Benchmark for K2B4O5(OH)4·H2O (P-1)

Volume. Calculations give 10.15 Å³/atom with DFT-r2SCAN. Measurements give 10.28 Å³/atom (diffraction) and 10.28 Å³/atom (296 K, diffraction).